Computed values

Crystal  Symmetry  Case  measured  Theory  Result
wurtzite aluminium antimonide  -  (11-20) in-plane biaxial strain of +0.5%  unstrained AlSb (F-43m): volume = 28.86 Å³/atom (diffraction)  r²SCAN+D4  mean atomic volume 29.4 Å³ per atom
ordered Sn0.5Si0.5Se2  C2  (010) in-plane biaxial strain of -4.5%  -  PBEsol  maximum first-shell Si–neighbour separation r_max 2.300 Å; perpendicular strain ε_⊥ along the (010) normal 3.309 %
Mn3Co6Ga2Sn  P-3m1  under uniaxial strain of -3.6% in the [0001] direction  -  RPBE  DOS within ~0.4 eV of E_F 0.503 states/eV per atom; maximum local spin moment 2.803 μB
Li2AgBi  F-43m  +1.5% uniaxial strain along [001], other dimensions held  -  PET-OMat-S (machine-learned potential)  strain energy E_s 0.555 meV/atom; uniaxial stress (+ tensile, − compressive) 0.577 GPa
SrZrZn4Sb4  P2/m  (001) in-plane biaxial strain of +3%  -  PBEsol  a 7.178 Å; lattice parameter b 4.621 Å; lattice constant c 7.393 Å; calculated density 6.284 g/cc; nearest-neighbor distance averaged over all atoms 2.754 Å; shortest Sb nearest-neighbour distance 2.648 Å
Zr4Al3C6  P63/mmc  at 10 GPa  -  SCAN  theoretical E_gap 0.00 eV
Hf3Ti4N7  Immm  -  -  PBE  maximum first-shell N–neighbour separation r_max 2.265 Å
GaB5N4P2  Amm2  -  -  PBE+D3(BJ)  enthalpy of formation -0.29 eV/atom
HfZrTiN3  C2/m  +0.5% biaxial strain in the (001) plane  -  r2SCAN  DOS within ~0.4 eV of E_F 0.305 states/eV per atom; strain energy E_s 0.788 meV/atom; mean biaxial stress (tension positive) 2.421 GPa
K2BiNbO6  P4/mmm  -  -  PBEsol  calculated density 5.791 g/cc; nearest-neighbor distance averaged over all atoms 2.176 Å; a 4.088 Å; lattice constant c 8.170 Å; ⟨d⟩ from the Bi site to its 6 NNs 2.075 Å
B2 AuZn  Pm-3m  (001) in-plane biaxial strain of -1%  -  PBEsol  wavenumber of the lowest-lying optical phonon at the Brillouin zone centre (negative if imaginary) 140.2 1/cm
MgMnO3  I4/mcm  -  -  PET-OMat-S (machine-learned potential)  wavenumber of the lowest-lying optical phonon at the Brillouin zone centre (negative if imaginary) -280.3 1/cm